When ordered Ga1.5Al0.5O3 (Cm, No. 8) (-0.5% (100) biaxial strain) is calculated with GFN1-xTB (tight binding), the energy relative to the unstrained cell is 0.298 meV/atom and the mean in-plane stress, positive in tension is -0.865 GPa.
When lanthanum vanadite (Pm-3m, No. 221) (at p = 2 GPa) is calculated with PET-OMat-S (machine-learned potential), the volume is 12.3 Å³ per atom. Measurements on LaVO3 (Pm-3m) at ambient pressure find a volume of 11.96 Å³/atom (diffraction).
When rutile-type zirconium dioxide (+0.5% (001) biaxial strain) is calculated with rigid-ion Morse (force field), the volume is 12.9 Å³ per atom. When unstrained ZrO2 (P21/c) is measured, the volume is 11.74 Å³/atom (diffraction).
When Co2OS (P-4m2, No. 115) (ferromagnetic) is calculated with PW91, the density of states within about 0.4 eV of the Fermi level is 1.046 states/eV per atom, the spin polarisation near the Fermi level is -60.85 % and the largest spin moment on one atom is 0.865 μB.